DFT results

DFT (LDA) predicts that BeCd2Se3 (P3m1) has a CBM effective mass of 0.09 mₑ.
BEEF-vdW predicts that HgGeS (P3m1) has an elastic stiffness constant C33 of 10.37 GPa, an elastic stiffness constant C44 of 0.50 GPa and a Voigt-Reuss-Hill Poisson ratio ν_VRH of 0.319.
DD-r2SCANH gives KCuO2 (Cmcm) a computed energy gap of 4.26 eV.
DFT (LDA) predicts that ordered WGe0.5Si0.5 (Fm-3m) has a computed energy gap of 0.00 eV.
HSE06+D3 gives PtHfS4 (P-3m1) (under biaxial strain of -1% in the (0001) plane) a computed energy gap of 1.46 eV.
DFT-HSE06 predicts that manganese germanium nitride (MnGeN2) (P6_3/mmc) (remark: doubtful) has a softest optical mode frequency at q = 0 (negative if unstable) of 60.22 cm^-1.
DFT (LDA) predicts that CdAs2 (I4122) (remark: without LO-TO splitting) has a top zone-centre optical mode of 257 cm^-1.
HSE12s gives IrRuMnNb (F-43m) (+1% (111) biaxial strain, out-of-plane dimension fixed) a computed energy gap of 0.00 eV.
HISS predicts that GaCo4Fe3 (P4/mmm) has an electronic DOS in a window of about ±0.2 eV centered on the Fermi energy of 0.251 states/eV per atom, a spin polarization ratio near the Fermi energy of -19.15 % and a largest single-site spin moment (m_max) of 3.344 Bohr magnetons.
rev-vdW-DF2 predicts that r-BN (R3m) (+1% biaxial strain in the (0001) plane) has a computed energy gap of 4.03 eV. In experiments on unstrained BN (3-layer polytype, R3m), the optical gap is 5.95 eV (8 K, micro-photoluminescence).
optB88-vdW gives Sn2AlPtBa (Imm2) an electronic DOS in a window of about ±0.2 eV centered on the Fermi energy of 0.363 states/eV per atom.
DFT-PBEsol predicts that GaCa2Si (Amm2) has a ρ(300 K) of 38.3 micro-ohm cm.
DFT-HSE06 predicts that half-Heusler PbPtZr has a computed energy gap of 1.11 eV.
r2SCAN+SOC predicts that MgLa2 (P4/mmm) has an atomic volume of 33.6 Å³ per atom.
DFT-PBEsol gives hafnium monosilicide (HfSi) (F-43m) an atomic volume of 26.8 Å³ per atom. Experimentally, HfSi (Pnma) has a volume of 16.97 Å³/atom (diffraction).
MN15-L predicts that CaOCl (C2/m) has a CBM effective mass of 1.09 mₑ.
PET-OMat-S (machine-learned potential) gives NiCuGe3O8 (Cm) (-2.25% (100) biaxial strain, out-of-plane dimension fixed) an E_strain of 14.86 meV per atom and an avg. in-plane stress (+ = tension) of -10.38 GPa.
DFT-HSE06 predicts that CuHf2B2 (Cmmm) has a computed energy gap of 0.00 eV.
DFT-r2SCAN gives V2TaZrGe2 (P4mm) an atomic volume of 15.9 Å³ per atom.
HISS predicts that VHfCS (P-6m2) has a computed energy gap of 0.00 eV.
DFT-HSE06 predicts that AgZn2InO4 (I-42m) has an atomic volume of 13.9 Å³ per atom.
HSE06+D3(BJ) predicts that AsF4 (P1) (at 1.5 GPa) (remark: without LO-TO splitting) has a top zone-centre optical mode of 770 cm^-1.
r2SCAN+SOC predicts that thorium nitride fluoride (ThNF) (R-3m) has a computed energy gap of 2.56 eV. As measured, ThNF (R-3m) has a band gap of 3.0 eV (approximate experimental value).
DFT-PBEsol predicts that Al5N2Sb2P (Cm) has a computed energy gap of 0.00 eV.
DFT-PBEsol predicts that ordered LaP0.25As0.25Sb0.5 (P2/m) (+0.5% axial strain in the [001] direction) has a softest optical mode frequency at q = 0 (negative if unstable) of 68.20 cm^-1.
DFT-r2SCAN predicts that Ni3Mo (Pm-3n) has an atomic volume of 11.8 Å³ per atom. Measurements on Ni3Mo (Pmmn) find a volume of 11.90 Å³/atom (diffraction).
r2SCAN+D3(BJ)-ATM gives TiY2CaO6 (R3) a computed energy gap of 4.06 eV.
DFT (LDA) gives PtAs2O2 (R-3m) (at 3 GPa) (remark: without LO-TO splitting) a top zone-centre optical mode of 592 cm^-1.
DFT-r2SCAN predicts that GaAg2BTe4 (I-4) has a hole effective mass (harmonic mean over directions) of 0.232 mₑ, a Hill-averaged shear modulus GH of 20.55 GPa, an aggregate Young's modulus Y (VRH) of 54.61 GPa, an elastic stiffness constant C11 of 75.25 GPa, an elastic stiffness constant C12 of 41.04 GPa and an elastic stiffness constant C13 of 44.87 GPa.
DFT (LDA) predicts that white tin (tin) (under biaxial strain of -0.8% in the (100) plane) has an atomic volume of 25.8 Å³ per atom. Experimentally, unstrained Sn (I41/amd) has a volume of 27.06 Å³/atom (298 K, diffraction).
DFT-r2SCAN predicts that ordered Sr0.5Ca0.5Sc2O4 (F-43m) has a softest optical mode frequency at q = 0 (negative if unstable) of 156.2 cm^-1.
DFT-r2SCAN gives Ag2HfAs2 (P-3m1) an atomic volume of 20.0 Å³ per atom.